DFT results

With PBE, we obtain for monoclinic FeNiO2 (space group C2/m) (+2% biaxial strain in the (100) plane) a magnetization M of 0.00 μB/atom. Calculations on C14 ZrMn2 (space group P63/mmc) with LAK (remark: doubtful) yield a magnetization M of 0.88 μB/atom. With PBEsol, we obtain for cubic NiCr2S4 (space group Fd-3m) (remark: doubtful) a magnetization M of 0.60 μB/atom. With PBE+U, we obtain for tetragonal LiYMn2F8 (space group I422) a magnetization M of 0.00 μB/atom. With PBE+U, we obtain for tetragonal Rb2KFeF5 (space group P4/mbm) a magnetization M of 0.44 μB/atom. Calculations on tetragonal MnFeAl2 (space group P4/mmm) (-1.5% uniaxial strain along [100]) with optB86b-vdW yield a magnetization M of 0.60 μB/atom. When unstrained MnFeAl2 (alloy, Pm-3m) is measured, the saturation moment per atom is 0.4725 μB (5 K, vibrating sample magnetometry). Calculations on Li4Co3OF8 (space group Cm) with r2SCAN+rVV10 yield a magnetization M of 0.56 μB/atom. With r²SCAN, we obtain for tetragonal AuMnVF6 (space group P42nm) a magnetization M of 0.78 μB/atom. With LDA, we obtain for tetragonal KMnP (space group P4/nmm) (at 8 GPa) (remark: not the ground state) a magnetization M of 0.39 μB/atom. With revPBE, we obtain for monoclinic Mn2IrCu (space group C2/m) a magnetization M of 0.00 μB/atom. With PBEsol, we obtain for tetragonal Re3Mn3In2C2 (space group P-4m2) (-1.5% biaxial strain in the (001) plane) (remark: not the ground state) a magnetization M of 0.63 μB/atom. With PBEsol, we obtain for tetragonal Mn2AuZn (space group P4/mmm) (+1% uniaxial strain along [110]) a magnetization M of 0.00 μB/atom. With LAK, we obtain for cubic PtMn3 (space group Pm-3m) (on the lattice of PtNi3) a magnetization M of 2.85 μB/atom. Calculations on monoclinic ordered K0.5Na0.5CrSe2 (space group C2/m) (spins alternating (100) planes) with PBEsol yield a magnetization M of 0.00 μB/atom. Calculations on tetragonal Ni8PI (space group P-4) (on the lattice of Pd8PI) with LDA yield a magnetization M of 0.29 μB/atom. Calculations on cubic Fe3ZnC (space group Pm-3m) with WC yield a magnetization M of 0.81 μB/atom. Calculations on rhombohedral Co2PdNi2 (space group R-3m) (+1% biaxial strain in the (0001) plane) with PBEsol yield a magnetization M of 1.02 μB/atom. With r2SCAN+rVV10, we obtain for ReSTe (space group P-6m2) (at 8 GPa) a magnetization M of 0.13 μB/atom. With PBEsol, we obtain for Fe6GaBi (space group P-6m2) (spins alternating (0001) planes) a magnetization M of 0.03 μB/atom. Calculations on rhombohedral ordered CuSn0.5Ge0.5O3 (space group R3) with r2SCAN0 yield a magnetization M of 0.20 μB/atom. With PBE+U, we obtain for cubic ordered EuHf0.5Zr0.5O3 (space group Fm-3m) a magnetization M of 1.40 μB/atom. With r²SCAN, we obtain for tetragonal CoCu2 (space group I4/mmm) (+1% biaxial strain in the (110) plane) a magnetization M of 0.58 μB/atom. Calculations on hexagonal PdCo2 (space group P63/mmc) with PBEsol yield a magnetization M of 1.33 μB/atom. Calculations on hexagonal TaMoN2Br2 (space group P-6m2) (on the lattice of TaMoN2I2) with PBE+D3(BJ) yield a magnetization M of 0.11 μB/atom.